DFT results

Task: estimate the GGA-PBE result for the (112̄0) surface of Al₃PAs₂ (P3m1, no. 156) (slab thickness = 4.0 Å).
Answer: ionization energy 5.8 eV

Q: What does LDA give for the (101̄0) surface of 2H-carborundum (P6₃mc, no. 186) (H-passivated thin film, t = 8.0 Å)?
A: The ionization energy is 4.9 eV.

Task: estimate the HSEsol result for a sheet of SnGeSe4.
Answer: ionization energy 6.4 eV

Q: What does GGA-PBEsol give for the (100) surface of BaTa₂O₆ (barium metatantalate) (Pbam, no. 55) (slab thickness = 12.2 Å)?
A: The ionization energy is 5.9 eV.

Q: What does LDA give for a freestanding sheet of Bi₂MnTe₄ (R3̄m, no. 166) (number of layers: 1)?
A: The ionization energy is 4.9 eV.

Q: What does HSE06@PBE give for the (100) surface of MgNb₂O₆ (magnesium metaniobate) (P4̄2₁m, no. 113) (slab thickness = 9.5 Å)?
A: The ionization energy is 8.9 eV.

Task: estimate the WC result for the (112̄0) surface of BAlNP (R3m, no. 160) (slab thickness = 9.5 Å).
Answer: ionization energy 5.1 eV

Q: What does GGA-PBE give for the (112̄0) surface of CuPt-ordered GaP₀.₅As₀.₅ (slab thickness = 7.8 Å)?
A: The ionization energy is 5.2 eV.

Q: What does GGA-PBEsol give for the (001) surface of MgSrO₂ (Pnma, no. 62) (slab thickness = 10.8 Å)?
A: The ionization energy is 5.6 eV.

Task: estimate the GGA-PBEsol result for a sheet of r-BN (R3m) (3 layers) (remark: doubtful).
Answer: ionization energy 5.7 eV

Q: What does GGA-PBEsol give for the (11-20) surface of NaLaO2 (R-3m) (5.5 Å film)?
A: The ionization energy is 3.4 eV.

Task: estimate the PW91 result for a sheet of PtSSe (remark: doubtful).
Answer: ionization energy 6.5 eV

Q: What does r²SCAN give for the (112̄0) surface of ordered In₀.₅Ga₀.₅Sb (P3m1, no. 156) (slab thickness = 4.5 Å)?
A: The ionization energy is 5.2 eV.

Q: What does GGA-PBE give for the (112̄0) surface of NaYF₄ (sodium yttrium tetrafluoride) (R3̄m, no. 166) (slab thickness = 7.9 Å)?
A: The ionization energy is 7.7 eV.

Q: What does PBE+D3(BJ) give for the (0001) surface of beta-Sn3N4 (P63/m) (3.4 Å film)?
A: The ionization energy is 6.1 eV.
As measured, Sn3N4 (Fd-3m) has an ionisation energy of 5.9 eV (film).

Task: estimate the r²SCAN result for the (001) surface of CaZnF4 (I41/a) (8.2 Å film).
Answer: ionization energy 8.6 eV

Task: estimate the GGA-PBE result for the (001) surface of NaCl-type thallous iodide (slab thickness = 7.1 Å).
Answer: ionization energy 5.4 eV
When TlI (Cmcm) is measured, the ionisation energy is 5.6 eV (photoelectric emission).

Q: What does r²SCAN give for a freestanding sheet of B₂O₃ (boric oxide) (R3̄c, no. 167) (3-layer-thick film)?
A: The ionization energy is 7.6 eV.

Task: estimate the GGA-PBEsol result for a (101) film of Bi2O2Te (about 8 Å thick (on the ordered crystal's own axes)).
Answer: ionization energy 4.2 eV

Q: What does GGA-PBE give for the (100) surface of ordered CsCl₀.₂Br₀.₈ (I4/m, no. 87) (slab thickness = 5.6 Å)?
A: The ionization energy is 5.1 eV.

Q: What does PBE+D3(BJ) give for a freestanding sheet of PbI₂ (lead diiodide) (P6₃mc, no. 186) (4-layer-thick film)?
A: The ionization energy is 6.1 eV.

Task: estimate the GGA-PBEsol result for the (010) surface of Ta₂O₅ (tantalum(V) oxide) (Cmmm, no. 65) (slab thickness = 13.1 Å).
Answer: ionization energy 5.7 eV

Q: What does GGA-PBE give for the (110) surface of Ga4GeS8 (C2/m) (3.5 Å film) (remark: doubtful: the cells may differ in a second way, such as a distortion that only some of them made, so their differences needn't come from the stated change)?
A: The ionization energy is 6.4 eV.

Task: estimate the revPBE result for the (112̄0) surface of ordered Sc₀.₅Al₀.₅N (P3m1, no. 156) (slab thickness = 8.3 Å).
Answer: ionization energy 3.9 eV